NbTe₄W, 2D slab, +3% uniaxial strain along a shortest lattice vector by DFT-LDA -> transverse strain in the plane -0.691 %
Sb4Ga3BN8 [Pm] by PET-OMat-S (machine-learned potential) -> lowest optical phonon at the zone centre (negative if imaginary) -450.3 cm⁻¹
rhombohedral Al₂LaO₆Sc [R32, no. 155] by DFT (PBEsol) -> mean electron mass 2.09 electron masses
CuMnP [P4/nmm] by DFT (PBE) -> lattice constant a 3.488 Å, lattice constant c 6.169 Å, density 6.614 g/cm³, mean distance to the nearest neighbour 2.310 Å, shortest distance from Mn to its first shell of neighbours 2.247 Å, longest distance from Mn to its first shell of neighbours 2.247 Å
C54-Si₂Ti, at 3 GPa by r2SCAN meta-GGA -> density of states within about 0.2 eV of the Fermi level 0.336 states/eV per atom, melting point 1886 K [experimental value: Si2Ti (C54 orthorhombic, Fddd) at ambient pressure: melting point 1540 °C, or 1813 K]
ordered Hf₀.₅Ti₀.₅SeTe, 2D slab, +2.4% uniaxial strain in its plane, at right angles to a shortest lattice vector by DFT (PBE) -> lattice constant a 3.687 Å, lattice constant b 6.709 Å, mean distance to the nearest neighbour 2.687 Å, height between the outermost atoms 3.621 Å, shortest distance from Ti to its first shell of neighbours 2.619 Å, longest distance from Ti to its first shell of neighbours 2.799 Å
trigonal Cs₂F₆Ti [P3̄m1, no. 164], -1.5% biaxial strain in the (0001) plane by DFT (PBEsol) -> strain normal to the (0001) plane 1.621 %
Bi2Te [P4/nmm], at 0.5 GPa by PBE+D3(BJ) -> density of states within about 0.2 eV of the Fermi level 0.588 states/eV per atom
hexagonal Fe₃GaTi₂ [P6₃/mmc, no. 194] by revTPSS (remark: doubtful) -> net moment 0.56 μB per atom
rhombohedral Ta₃Ti [R3̄m, no. 166] by DFT (PBEsol) -> resistivity times mean free path, ρλ (in the basal plane) 4.867 10⁻¹⁶ Ω m², resistivity times mean free path, ρλ (along c) 4.918 10⁻¹⁶ Ω m²
trigonal SeSnTe [P3m1, no. 156] by rev-vdW-DF2 -> density of states within about 0.2 eV of the Fermi level 0.576 states/eV per atom, mean Fermi velocity 6.985 10⁵ m/s
rock-salt NY [Fm3̄m, no. 225], +1.6% uniaxial strain along [110] by PET-OMat-S+D3(BJ) (machine-learned potential) -> lowest optical phonon at the zone centre (negative if imaginary) 159.1 cm⁻¹
Au by DFT (PBE) -> volume 18.0 Å³ per atom [experimental value: volume 16.88 Å³/atom (293 K, diffraction)]
MgZnO2 [R3m], -1.2% biaxial strain in the (0001) plane by rigid-ion Morse (force field) -> volume 11.7 Å³ per atom
PrNi4C4 [P42/n] by DFT (PBE) -> volume 10.6 Å³ per atom
orthorhombic BC₂N [P222₁, no. 17], -2.4% biaxial strain in the (010) plane, other dimensions held by DFT (PBE) -> static permittivity 6.6